Calculated properties

Hg1 S1 Te3 Zn3 (space group P3m1, #156), (10-10)-plane biaxial strain: +0.8%; GAM (remark: without LO-TO splitting); ω_max(Γ) 270 cm⁻¹
CaZnGe (space group P63mc), at 0.5 GPa; LDA (remark: without LO-TO splitting); ω_max(Γ) 253 cm⁻¹
Zr2NS (space group P63/mmc); PBEsol (remark: without LO-TO splitting); ω_max(Γ) 546 cm⁻¹
Ta1 Zr5 (space group P-62m, #189); HISS (remark: without LO-TO splitting); ω_max(Γ) 224 cm⁻¹
S1 Se2 Te1 Zr2 (space group P3m1, #156); rVV10 (remark: without LO-TO splitting); ω_max(Γ) 287 cm⁻¹
Cs2 Ga2 Se1 Te3 (space group C2, #5); r2SCAN (remark: without LO-TO splitting); ω_max(Γ) 226 cm⁻¹
Hf1 N1 Nb2 (space group P4/nmm, #129), (001)-plane biaxial strain: +1%; r2SCAN (remark: without LO-TO splitting); ω_max(Γ) 560 cm⁻¹
As1 B1 Nb2 (space group P6_3/mmc, #194); PBEsol (remark: without LO-TO splitting); ω_max(Γ) 622 cm⁻¹
Cu2 Ge1 S3 (space group Imm2, #44); PBEsol (remark: without LO-TO splitting); ω_max(Γ) 386 cm⁻¹
reidite (ZrSiO4) (space group I4_1/a, #88), (001)-plane biaxial strain: +0.8%; HSE06 (remark: without LO-TO splitting); ω_max(Γ) 881 cm⁻¹; vs lab value: unstrained ZrSiO4 (I41/a): highest zone-centre phonon = 887 cm⁻¹ (298 K, Raman)
In2 Se4 Sr1 (space group I422, #97); PET-OMat-S (machine-learned potential) (remark: without LO-TO splitting); ω_max(Γ) 232 cm⁻¹
Se (space group R-3, #148); r²SCAN+D3(BJ) (remark: without LO-TO splitting); ω_max(Γ) 246 cm⁻¹; vs lab value: Se (trigonal, P3121): highest zone-centre phonon = 29.5 meV (A1 mode, Raman)
S1 Se3 Sn5 Te1 (space group R3m, #160), +0.75% strain applied along the [0001] axis; SevenNet-l3i5 (machine-learned potential) (remark: without LO-TO splitting); ω_max(Γ) 199 cm⁻¹
TiV2CN2 (space group P-3m1); PBEsol (remark: without LO-TO splitting); ω_max(Γ) 691 cm⁻¹
Al1 Cu2 Ti1 (space group Fm-3m, #225), +3% strain applied along the [110] axis; HISS (remark: without LO-TO splitting); ω_max(Γ) 315 cm⁻¹
Co1 F6 Pt1 (space group R-3, #148), (10-10)-plane biaxial strain: +0.8%; PBEsol (remark: without LO-TO splitting); ω_max(Γ) 543 cm⁻¹
Mg2CaBN3 (space group P63/mmc), -1.5% biaxial strain in the (0001) plane; MACE-MPA-0 (machine-learned potential) (remark: without LO-TO splitting); ω_max(Γ) 1781 cm⁻¹
Al3 As4 Ga1 (space group P3m1, #156); PBEsol (remark: without LO-TO splitting); ω_max(Γ) 374 cm⁻¹
wolframite-type GaTaO4, (001)-plane biaxial strain: +1.2%; PBEsol (remark: without LO-TO splitting); ω_max(Γ) 805 cm⁻¹
Cd5 Se8 Sn3 (space group R-3m, #166); PBEsol (remark: without LO-TO splitting); ω_max(Γ) 154 cm⁻¹
Ge2 Pt1 (space group Pnnm, #58), (001)-plane biaxial strain: +1%; PET-OMAD-S (machine-learned potential) (remark: without LO-TO splitting); ω_max(Γ) 234 cm⁻¹
Al4 As3 P1 (space group P3m1, #156); PET-OMat-S (machine-learned potential) (remark: without LO-TO splitting); ω_max(Γ) 423 cm⁻¹
S3 Se1 Sn1 Sr2 (space group Ama2, #40); HSE06 (remark: without LO-TO splitting); ω_max(Γ) 360 cm⁻¹
Au1 Ba1 Cu1 Ge2 (space group I-4m2, #119); PBEsol (remark: without LO-TO splitting); ω_max(Γ) 191 cm⁻¹